Calculated properties

Task: estimate the r²SCAN result for the (110) face of Mo (Im$\bar{3}$m, no. 229) (film thickness 6.7 Å).
Answer: work function Φ 4.7 eV
When it is measured, the work function is 4.95 eV ((110) face).

Task: estimate the GGA-PBEsol result for the (11-20) surface of NbCu (P63/mmc) (4.0 Å film).
Answer: work function Φ 4.3 eV

Task: estimate the GGA-PBE result for the (010) surface of Si2CGe (Cm) (5.2 Å film).
Answer: work function Φ 5.0 eV

Task: estimate the GGA-PBEsol result for the (100) surface of AuCuSn8 (C222) (9.7 Å film).
Answer: work function Φ 4.3 eV

Q: What does GGA-PBE give for a (001)-oriented film of AlAs (≈8-Å-thick layer)?
A: The work function Φ is 4.7 eV.

Task: estimate the GGA-PBEsol result for the (100) face of NiCu (C2/m, no. 12) (film thickness 12.1 Å).
Answer: work function Φ 5.2 eV

Task: estimate the revTPSS result for a free-standing 2D crystal of C (R$\bar{3}$m, no. 166) (N = 2 layers) (remark: doubtful).
Answer: work function Φ 4.2 eV
Measurements on C (graphene, P63/mmc) find a work function of 4.31 eV (monolayer, film, 300 K, scanning Kelvin probe microscopy with gold-calibrated tip).

Task: estimate the GGA-PBE result for the (001) surface of rock-salt HfN (Fm-3m) (4.5 Å film).
Answer: work function Φ 2.8 eV
Experiment gives HfN (Fm-3m) a work function of 3.7 eV.

Q: What does r²SCAN+rVV10 give for the (010) face of MoGeSi (Fdd2, no. 43) (film thickness 8.8 Å)?
A: The work function Φ is 4.4 eV.

Task: estimate the r²SCAN result for the (110) surface of L10 NiFe (P4/mmm) (3.5 Å film).
Answer: work function Φ 4.6 eV

Task: estimate the GGA-PBE result for the (10$\bar{1}$0) face of δ′-NbN (film thickness 7.7 Å).
Answer: work function Φ 3.1 eV
Experimentally, NbN (phase not stated) has a work function of 3.92 eV.

Task: estimate the GGA-PBE result for a (111)-oriented film of La$_2$MnGa$_6$ (≈10-Å-thick layer with the outermost Ga substituted by Cd, indices in the ordered crystal's lattice basis).
Answer: work function Φ 3.8 eV